Calculated properties

When La4GeAsTe2 (P2/m) (+0.5% biaxial strain in the (010) plane) is calculated with DFT (r2SCAN), the cell parameter a is 7.792 angstrom, the lattice parameter b is 4.464 angstrom, the c is 7.947 angstrom, the D_calc is 6.093 g/cm³, the average nearest-neighbor distance ⟨d_NN⟩ is 3.136 angstrom and the shortest bond length from Te to its first coordination sphere is 3.307 angstrom.
We ran DFT (r2SCAN) on Pt2AgNiSi4 (#6) (biaxially strained by +3% in the (001) plane) and found that its cell parameter a is 5.677 angstrom, its lattice parameter b is 3.657 angstrom, its c is 5.854 angstrom, its D_calc is 9.141 g/cm³, its average nearest-neighbor distance ⟨d_NN⟩ is 2.388 angstrom and its shortest bond length from Ni to its first coordination sphere is 2.356 angstrom.
When KTlI2 (R-3m) is calculated with hybrid DFT (HSE06), the cell parameter a is 5.043 angstrom, the c is 24.77 angstrom, the D_calc is 4.541 g/cm³, the average nearest-neighbor distance ⟨d_NN⟩ is 3.568 angstrom, the shortest bond length from K to its first coordination sphere is 3.568 angstrom and the largest K–ligand distance in the first coordination shell is 3.568 angstrom.
We ran r2SCAN+D3(BJ) on PtSSe (#156) and found that its cell parameter a is 3.636 angstrom, its c is 20.77 angstrom, its D_calc is 8.552 g/cm³, its average nearest-neighbor distance ⟨d_NN⟩ is 2.445 angstrom, its shortest bond length from Se to its first coordination sphere is 2.485 angstrom and its largest Se–ligand distance in the first coordination shell is 2.493 angstrom.
When ZnSbP (P3m1) is calculated with DFT (r2SCAN), the cell parameter a is 3.740 angstrom, the c is 4.960 angstrom, the D_calc is 6.028 g/cm³ and the average nearest-neighbor distance ⟨d_NN⟩ is 2.595 angstrom.
When Co2S (#63) is calculated with r2SCAN+D3(BJ), the cell parameter a is 3.361 angstrom, the lattice parameter b is 13.71 angstrom, the c is 3.520 angstrom, the D_calc is 6.138 g/cm³, the average nearest-neighbor distance ⟨d_NN⟩ is 2.148 angstrom and the shortest bond length from S to its first coordination sphere is 2.141 angstrom.
We ran DFT (r2SCAN) on Pb2SnS2Te (#139) and found that its cell parameter a is 4.328 angstrom, its c is 18.29 angstrom, its D_calc is 7.026 g/cm³ and its average nearest-neighbor distance ⟨d_NN⟩ is 2.991 angstrom.
When Co (fcc, Fm-3m) is measured, the density is 8.8 g/cm³ (298 K). When Co (β, fcc, Fm-3m) is measured, a = 3.55 Å. We ran DFT-PBEsol on cobalt (#225) (moments aligned in the same direction) and found that its cell parameter a is 3.460 angstrom, its D_calc is 9.448 g/cm³ and its average nearest-neighbor distance ⟨d_NN⟩ is 2.447 angstrom.
Measurements on RbMnPO4 (P21) find a = 8.948, b = 5.451, c = 9.165 Å (295 K, powder X-ray diffraction, on the paper's own axes). When RbMnPO4 (#4) is calculated with PBE+U, the cell parameter a is 9.106 angstrom, the lattice parameter b is 5.515 angstrom, the c is 9.378 angstrom and the lattice angle β of the conventional cell is 90.50 degrees.
We ran DFT (r2SCAN) on B6P5As (Cm) and found that its cell parameter a is 16.81 angstrom, its lattice parameter b is 3.235 angstrom, its c is 5.603 angstrom, its D_calc is 3.407 g/cm³, its average nearest-neighbor distance ⟨d_NN⟩ is 1.964 angstrom and its lattice angle β of the conventional cell is 109.5 degrees.
Experiment gives Pr2O2S (P-3m1) a = 3.974, c = 6.825 Å (hexagonal) and a density of 6.16 g/cm³ (hexagonal). We ran DFT-PBEsol on praseodymium oxysulfide (#164) and found that its cell parameter a is 3.884 angstrom, its c is 6.680 angstrom, its D_calc is 6.582 g/cm³, its average nearest-neighbor distance ⟨d_NN⟩ is 2.441 angstrom, its shortest bond length from Pr to its first coordination sphere is 2.323 angstrom and its largest Pr–ligand distance in the first coordination shell is 2.351 angstrom.
We ran DFT (r2SCAN) on Co5Pd2Ni5 (#12) (biaxially strained by -3% in the (010) plane) and found that its cell parameter a is 10.21 angstrom, its lattice parameter b is 3.757 angstrom, its c is 7.764 angstrom, its D_calc is 9.954 g/cm³, its average nearest-neighbor distance ⟨d_NN⟩ is 2.376 angstrom and its shortest bond length from Ni to its first coordination sphere is 2.328 angstrom.
As measured, HgSe (sphalerite, F-43m) has a density of 8.25 g/cm³. When rock-salt HgSe (Fm-3m) (started as rocksalt) is calculated with DFT (r2SCAN), the cell parameter a is 5.738 angstrom, the D_calc is 9.831 g/cm³, the average nearest-neighbor distance ⟨d_NN⟩ is 2.869 angstrom and the minimum distance from Hg to any other atom is 2.869 angstrom.
We ran DFT (r2SCAN) on Ca2Nb2SnGe (#63) and found that its cell parameter a is 5.834 angstrom, its lattice parameter b is 16.61 angstrom, its c is 5.828 angstrom, its D_calc is 5.379 g/cm³, its average nearest-neighbor distance ⟨d_NN⟩ is 2.902 angstrom and its shortest bond length from Sn to its first coordination sphere is 2.928 angstrom.
We ran r2SCAN+D3(BJ) on MoReS4 (Pmmn) and found that its cell parameter a is 3.143 angstrom, its lattice parameter b is 12.29 angstrom, its c is 5.509 angstrom, its D_calc is 6.408 g/cm³ and its average nearest-neighbor distance ⟨d_NN⟩ is 2.379 angstrom.
We ran hybrid DFT (HSE06) on Al5P2AsSb2 (#44) and found that its cell parameter a is 7.078 angstrom, its lattice parameter b is 20.47 angstrom, its c is 4.086 angstrom, its D_calc is 3.541 g/cm³ and its average nearest-neighbor distance ⟨d_NN⟩ is 2.448 angstrom.